First-principles data

Calculations on intermetallic Pd₃Co (space group P6₃/mmc) with PBEsol yield an average volume per atom of 14 Å³ per atom.

Calculations on the indium gallium aluminum phosphide In₅GaAlP₇ (space group R3m) with r2SCAN yield an average volume per atom of 24 Å³ per atom.

Calculations on the zinc rhodium silicide ZnRhSi₂ (space group P4/nmm) (+3% uniaxial strain along [010]) with PET-OMAD-S (machine-learned potential) yield an average volume per atom of 14 Å³ per atom.

Calculations on Mg2ZnGe2O7 (space group P-421m) with rigid-ion Morse (force field) yield an average volume per atom of 15 Å³ per atom.

With PET-OMat-S (machine-learned potential), we obtain for In₂GaBN₄ (space group Amm2) an average volume per atom of 12 Å³ per atom.

With AM05, we obtain for TaZn7 (space group Fm-3m) an average volume per atom of 14 Å³ per atom.

With PBEsol, we obtain for the magnesium yttrium rhodium silicide MgYRh₂Si₂ (space group P3̄m1) an average volume per atom of 16 Å³ per atom.

With PBEsol, we obtain for intermetallic Nb₂TaW₆ (space group C2/m) an average volume per atom of 16 Å³ per atom.

Calculations on intermetallic FeGa₃ (space group P4₂/mnm) with PBEsol yield an average volume per atom of 16 Å³ per atom. As measured, it has a volume of 16.12 Å³/atom (diffraction).

With PBEsol, we obtain for intermetallic Hf₃NbCu₄ (space group P4/mmm) an average volume per atom of 16 Å³ per atom.

Calculations on SrMnIrAs2 (space group F222) (+1.6% uniaxial strain along [001]) with r2SCAN yield an average volume per atom of 20 Å³ per atom.

With PBEsol, we obtain for Hf₂Pt₂Co₂ZnGa (space group P4̄m2) (+2.25% uniaxial strain along [110]) an average volume per atom of 15 Å³ per atom.

With r2SCAN, we obtain for Ag5Ga3 (space group C2/m) an average volume per atom of 17 Å³ per atom.

Calculations on Al4As3Sb (space group R3m) (-1% uniaxial strain along [0001]) with PET-OMat-S (machine-learned potential) yield an average volume per atom of 25 Å³ per atom.

With PBEsol, we obtain for the iron chromium sulfide FeCr₂S₄ (space group Fd3̄m) (-0.5% uniaxial strain along [001]) an average volume per atom of 16 Å³ per atom. In the lab, unstrained FeCr2S4 (Fd-3m) shows a volume of 17.85 Å³/atom (diffraction).

Calculations on Ca3Y (space group Cmmm) (at 6 GPa) with WC yield an average volume per atom of 30 Å³ per atom.

With Stillinger-Weber (force field), we obtain for Hg8SeTe7 (space group Pmm2) (+1.2% biaxial strain in the (001) plane) an average volume per atom of 33 Å³ per atom.

Calculations on Zr3PbO (space group Cmcm) with SevenNet-0 (machine-learned potential) yield an average volume per atom of 19 Å³ per atom.

With r2SCAN, we obtain for rhombohedral BiAlO₃ (space group R3c) an average volume per atom of 11 Å³ per atom.

With r2SCAN, we obtain for Ga4SbSe3 (space group I4/mmm) an average volume per atom of 21 Å³ per atom.

Calculations on the chromium iron nitride Cr₂FeN (space group P6₃/mmc) with r2SCAN yield an average volume per atom of 10 Å³ per atom.

With r2SCAN, we obtain for the tantalum molybdenum oxide Ta₂MoO₈ (space group Cmm2) (at 10 GPa) an average volume per atom of 13 Å³ per atom.

Calculations on Ag2BiScSe4 (space group Amm2) with r2SCAN yield an average volume per atom of 28 Å³ per atom.

Calculations on intermetallic Ni₃Ag₇ (space group C2/m) with PET-OMat-S (machine-learned potential) yield an average volume per atom of 16 Å³ per atom.